Simulation summary

Within PBEsol, TaNb3Mo4 (#47) (uniaxial [010] strain of +1.6%) is found to have a V/N of 16 Å3/atom.
Within r2SCAN, Sr2ZnO3 (#71) is found to have a V/N of 15 Å3/atom.
MgZnHgCl6 (#8) was studied in LDA+U, where its V/N equals 22 Å3/atom.
HgAl4As4Se (#160) was studied in r2SCAN, where its V/N equals 24 Å3/atom.
Bi2O2Te (#139) (biaxially strained by +0.8% in the (001) plane) was studied in HSE06, where its V/N equals 20 Å3/atom.
HfSnPt3Se10 (#156) (pressure: 1.5 GPa) was studied in r²SCAN+D3(BJ), where its V/N equals 22 Å3/atom.
CaMgAgAuZn (C2221) was studied in HSE06, where its V/N equals 22 Å3/atom.
Within r2SCAN, cubic CsO4Cl (F-43m) is found to have a V/N of 20 Å3/atom. In experiments on CsO4Cl (F-43m), the volume is 21.01 Å³/atom (diffraction).
Within AM05, Li2LuBiTe4 (#10) is found to have a V/N of 28 Å3/atom.
Within AM05, Cu7Ge (#225) is found to have a V/N of 12 Å3/atom.
Within vdW-DF2, InAl3N3P (#38) is found to have a V/N of 15 Å3/atom.
Within r2SCAN, CrFeIr2 (#119) is found to have a V/N of 13 Å3/atom.
Within PBEsol, Cd4HgSe2Te3 (#44) is found to have a V/N of 32 Å3/atom.
MgZnSeS (#1) (biaxially strained by -2.4% in the (001) plane) was studied in r2SCAN, where its V/N equals 22 Å3/atom.
PbZn3SSe3 (#156) was studied in HSE06, where its V/N equals 26 Å3/atom.
MgCu2SnSe3Te (#8) was studied in HSE06, where its V/N equals 26 Å3/atom.
VPdSi2 (#123) was studied in SG4, where its V/N equals 13 Å3/atom.
In2BiSbS4 (P2/m) was studied in PBEsol, where its V/N equals 24 Å3/atom.
Within PET-OMat-S (machine-learned potential), Ba2TiGeO6 (Fm-3m) is found to have a V/N of 13 Å3/atom.
Within HSE06, Ga3AlAs2Sb2 (Pmm2) (+1.6% biaxial strain in the (100) plane) is found to have a V/N of 27 Å3/atom.
Zr3Co6AlIn2 (#71) was studied in HSE06 (remark: doubtful), where its V/N equals 16 Å3/atom.
Within PET-OMat-S+D3(BJ) (machine-learned potential), Cd3ZnTe4 (Amm2) (-1.5% uniaxial strain along [100]) is found to have a V/N of 33 Å3/atom.
ZrCoZn (#74) was studied in r2SCAN, where its V/N equals 15 Å3/atom.
Within HSE06, Ta2NbSi2 (#127) is found to have a V/N of 16 Å3/atom.